{"formula": "sulvanite Cu3VS4", "sg": "P-43m", "xc": "DFT-LDA", "remark": "the highest polar mode's", "TO(Γ) frequency [1/cm]": 460}
{"formula": "Ta", "sg": "Im-3m", "experiment": "volume 18.06 Å³/atom (diffraction)", "xc": "revTPSS", "volume [Å³ per atom]": 17.7}
{"formula": "Cs2HgSe2", "sg": "Pbam", "case": "on the r2SCAN+rVV10 structure", "experiment": "optical gap 3.0 eV (at an unstated temperature, by diffuse reflectance, on a powder)", "xc": "G0W0@PBE", "computed band-gap energy [eV]": 3.50}
{"formula": "Al3 F14 Na5", "sg": "P4/mnc, tetragonal", "xc": "r2SCAN+rVV10", "crystal cohesive energy [eV/atom]": 4.89}
{"formula": "gamma-nickel orthosilicate", "experiment": "volume 9.30 Å³/atom (293 K, diffraction)", "xc": "GGA-PBEsol", "volume [Å³ per atom]": 9.2}
{"formula": "Br2 Hg3 Se2", "sg": "C2/m, monoclinic", "experiment": "band gap 2.22 eV (direct)", "xc": "rVV10", "computed band-gap energy [eV]": 0.96}
{"formula": "spinel nickel chromite", "sg": "Fd-3m, cubic", "experiment": "optical gap 1.8 eV (spinel, ceramic, 298 K, UV-Vis absorption)", "xc": "r2SCAN0", "computed band-gap energy [eV]": 5.43}
{"formula": "In3 Pd2", "sg": "P-3m1, trigonal", "xc": "vdW-DF3-opt2", "volume [Å³ per atom]": 20.1}
{"formula": "monoclinic MoO2", "sg": "P21/c", "experiment": "a = 5.618, b = 4.867, c = 5.637 Å (monoclinic, powder XRD, on the paper's own axes)", "xc": "DFT-LDA", "a [Å]": 5.491, "b-axis lattice constant [Å]": 4.820, "c-axis length [Å]": 5.578, "angle between the a and c axes [degrees]": 120.29}
{"formula": "1:2 ordered perovskite barium magnesium tantalate", "experiment": "static permittivity 25.2 (complex perovskite, ceramic, at microwave frequency, reverse microemulsion powder route)", "xc": "PBE+D3", "static dielectric constant ε_0": 30.6}
{"formula": "c-Zr3N4", "sg": "I-43d", "case": "on the r2SCAN structure", "experiment": "band gap 1.6 eV (cubic (c-Zr3N4))", "xc": "HSE", "computed band-gap energy [eV]": 1.56}
{"formula": "chalcopyrite-type zinc silicon phosphide", "experiment": "formation enthalpy -0.321 eV/atom", "xc": "vdW-DF3-opt2", "enthalpy of formation [eV/atom]": -0.33}
{"formula": "osmium sesquisilicide", "sg": "Pbcn, orthorhombic", "experiment": "band gap 2.3 eV (direct, approximate)", "xc": "vdW-DF2", "computed band-gap energy [eV]": 0.80}
{"formula": "As1 S2 Tl1", "sg": "P21/c, monoclinic", "experiment": "band gap 1.8 eV (lorandite)", "xc": "r²SCAN", "computed band-gap energy [eV]": 1.93}
{"formula": "fluorite-type lead fluoride", "experiment": "zone-centre LO phonon 337 cm⁻¹ (β)", "xc": "PBE0", "frequency of the highest optical mode at Γ with LO–TO splitting [1/cm]": 326, "wavenumber of the LO mode at the zone centre [1/cm]": 326}
{"formula": "GaMo4S8", "sg": "F-43m", "xc": "MS2", "computed lowest direct bandgap [eV]": 0.47}
{"formula": "ferric selenite", "sg": "P63/m, hexagonal", "xc": "HSEsol", "remark": "in its own antiferromagnetic order", "total magnetic moment per atom [μ_B/atom]": 0.00}
{"formula": "Ga2 S5 Sn2", "sg": "Pna21, orthorhombic", "xc": "GGA-PBEsol", "enthalpy of formation [eV/atom]": -0.61}
{"formula": "Li2 O6 Te1 W1", "sg": "P21/c, monoclinic", "case": "r2SCAN-optimized structure", "xc": "G0W0@r2SCAN", "computed lowest direct bandgap [eV]": 5.86}
{"formula": "Hg2 Pt1", "sg": "P4/mmm, tetragonal", "experiment": "Debye temperature 167 K (tetragonal, from two-phase Hg63Pt37 sample, Mössbauer recoil-free fraction)", "xc": "optB88-vdW", "P-wave velocity [km s⁻¹]": 2.89, "speed of sound (shear) [km s⁻¹]": 1.30, "T_Debye [K]": 150}
{"formula": "AlI3", "sg": "P21/c", "experiment": "volume 41.17 Å³/atom (diffraction)", "xc": "PET-MAD (a learned potential that was trained on r2SCAN), at its own relaxed structure and not DFT's", "volume [Å³ per atom]": 43.9}
{"formula": "Cs1 Er1 Te3 Zn1", "sg": "Cmcm, orthorhombic", "experiment": "a = 4.36, b = 16.706, c = 11.534 Å (153 K, diffraction, on the paper's own axes)", "xc": "PBE+D3", "a [Å]": 4.334, "b-axis lattice constant [Å]": 16.724, "c-axis length [Å]": 11.472}
{"formula": "Na2 O12 Se4 Zn3", "sg": "C2/c, monoclinic", "xc": "r2SCAN+rVV10", "a [Å]": 11.915, "b-axis lattice constant [Å]": 6.690, "c-axis length [Å]": 14.428, "angle between the a and c axes [degrees]": 90.45}
{"formula": "antimony sulfobromide", "sg": "Pnma, orthorhombic", "case": "geometry optimized at the r²SCAN+rVV10 level", "experiment": "optical gap 2.22 eV (optical absorption)", "xc": "r2SCANh", "computed band-gap energy [eV]": 2.48}